Q: What does r2SCAN meta-GGA give for CdSiN2(110) (space group I-42d) (13.5 Å thick film)?
A: The calculated band gap E_g is 1.84 eV.

Task: estimate the HSE06 hybrid DFT result for a (10-10)-oriented film of Y4PdZn2Al (slab thickness ca. 7 Å, Miller indices {211} in the underlying cubic lattice, Ga substitution at the outermost Al positions).
Answer: calculated band gap E_g 0.00 eV

Q: What does DFT (PBEsol) give for La3GeS2(11-20) (space group P-3m1) (8.5 Å thick film)?
A: The calculated band gap E_g is 0.00 eV.

Task: estimate the HISS+SOC result for fergusonite LuNbO4.
Answer: calculated band gap E_g 6.09 eV

Task: estimate the MS1 result for La2H5 (space group I41/amd).
Answer: calculated band gap E_g 0.00 eV

Task: estimate the HSE06 hybrid DFT result for a (111)-oriented film of Mn3Rh (with a thickness of about 8 Å).
Answer: calculated band gap E_g 0.00 eV

Task: estimate the rev-vdW-DF2 result for an isolated sheet of 1T-CrTe2 (space group P-3m1) (N = 3 layers).
Answer: calculated band gap E_g 0.00 eV

Task: estimate the r2SCAN meta-GGA result for ScAg8(100) (space group I4/mmm) (8.6 Å thick film).
Answer: calculated band gap E_g 0.00 eV

Task: estimate the r2SCAN+rVV10 result for WTe2 (space group Pmn21).
Answer: calculated band gap E_g 0.00 eV
Experimentally, WTe2 (1T' monolayer, Pmn21) has a band gap of 0.06 eV (monolayer, film, ARPES).

Task: estimate the r2SCAN+SOC result for La2Cu6P3(10-10) (space group P-62m) (6.2 Å thick film).
Answer: calculated band gap E_g 0.00 eV

Q: What does DFT-LDA give for the (100) surface of HgP2 (space group Pna21) (9.8 Å film)?
A: The calculated band gap E_g is 1.30 eV.

Q: What does HISS give for YAgAl4Ge2(11-20) (space group R-3m) (6.3 Å thick film) (remark: doubtful)?
A: The calculated band gap E_g is 0.28 eV.

Q: What does HSE06 hybrid DFT give for Ba2SnSiGe2 (space group Pc)?
A: The calculated band gap E_g is 0.00 eV.

Q: What does WC give for AuCu2(110) (space group I4/mmm) (6.5 Å thick film)?
A: The calculated band gap E_g is 0.00 eV.

Task: estimate the HSE06 hybrid DFT result for Ca2Ag3AuGe2S8 (space group P2).
Answer: calculated band gap E_g 1.69 eV

Q: What does HISS give for ordered Cs0.6Rb0.4I (space group C2/m)?
A: The calculated band gap E_g is 5.19 eV.

Task: estimate the HISS result for La6In2N(111) (space group Fm-3m) (5.8 Å thick film).
Answer: calculated band gap E_g 0.00 eV

Task: estimate the DFT (PBEsol) result for BaZrO3(11-20) (space group R-3c) (8.9 Å thick film).
Answer: calculated band gap E_g 3.62 eV
When bulk BaZrO3 (cubic perovskite, Pm-3m) is measured, the band gap is 5.3 eV.

Task: estimate the mBEEF result for Sr3Pd3Ga2Sn (space group Amm2).
Answer: calculated band gap E_g 0.00 eV

Q: What does DFT-LDA give for Ni3Pt (space group P63/mmc)?
A: The calculated band gap E_g is 0.00 eV.

Q: What does LDA (VWN) give for GeSe (space group C2/m)?
A: The calculated band gap E_g is 0.00 eV.
Measurements on GeSe (orthorhombic, Pnma) find a band gap of 1.16 eV.

Q: What does HSE06 hybrid DFT give for a (010) film of TiRu3Al2 (about 13 Å thick ({110} on the underlying cubic axes), with Ge for the outermost Al)?
A: The calculated band gap E_g is 0.00 eV.

Task: estimate the HSE06 hybrid DFT result for Mg3BN3(110) (space group P4/mmm) (6.5 Å thick film).
Answer: calculated band gap E_g 1.64 eV

Q: What does HSE06 hybrid DFT give for RhPtPd4(001) (space group C2/m) (4.2 Å thick film)?
A: The calculated band gap E_g is 0.00 eV.

Task: estimate the sX-LDA result for La3YBi2Sb2 (space group Cmmm).
Answer: calculated band gap E_g 0.00 eV

Q: What does r2SCAN meta-GGA give for Mn5ZnGa2 (space group I4/mmm)?
A: The calculated band gap E_g is 0.00 eV.

Task: estimate the DFT-LDA result for TiNbSb (space group I4mm).
Answer: calculated band gap E_g 0.00 eV

Q: What does HSE06 hybrid DFT give for MgGa2GeN4 (space group Amm2)?
A: The calculated band gap E_g is 1.66 eV.

Q: What does r2SCAN meta-GGA give for a (100)-oriented film of Pd2In3 (thickness ~11 Å, Mg replacing the outermost In atoms)?
A: The calculated band gap E_g is 0.00 eV.

Q: What does HSE06 hybrid DFT give for the (100) surface of Cd3Zn2S2Te3 (space group Imm2) (6.4 Å film)?
A: The calculated band gap E_g is 1.80 eV.

Task: estimate the HISS result for LaIr2PdAl4(10-10) (space group R-3m) (6.1 Å thick film).
Answer: calculated band gap E_g 0.00 eV

Task: estimate the DFT (PBEsol) result for YTi2Al4 (space group I4/mmm).
Answer: calculated band gap E_g 0.00 eV